Calculated properties

compound	symmetry	case	method	result	expt.
rock-salt TiN	Fm-3m	-	PBE	DOS within ~0.2 eV of E$_{F}$ 0.425 states/eV per atom; mean Fermi speed 7.023 10⁵ m/s	-
SiSe2	P3121	+1% biaxial strain in the (0001) plane	PBEsol	out-of-plane strain ε$_{⊥}$ for the (0001) orientation -0.201 %	-
Li2SbNbO6	R-3	+0.75% uniaxial strain along [0001]	PBE	mean atomic volume 11.1 Å³ per atom	-
HfCoVSi2	I-4m2	-	PBEsol	mean atomic volume 14.1 Å³ per atom	-
wurtzite ZnTe	P63mc	-0.5% biaxial strain in the (0001) plane	MACE-MPA-0+D3(BJ) (machine-learned potential)	mean atomic volume 28.5 Å³ per atom	unstrained ZnTe (P63mc): volume = 27.59 Å³/atom (diffraction)
GaY$_{5}$N$_{6}$	#187	-	MACE-MPA-0+D3(BJ) (machine-learned potential)	mean atomic volume 16.1 Å³ per atom	-
Al4As3P	P-43m	-	r2SCAN	electron effective mass 0.30 m_0	-
ReCsN$_{2}$F$_{2}$	#15	+2% [100] uniaxial strain	PBEsol	E$_{strain}$ 0.712 meV atom⁻¹; uniaxial stress (tension positive) 0.806 GPa	-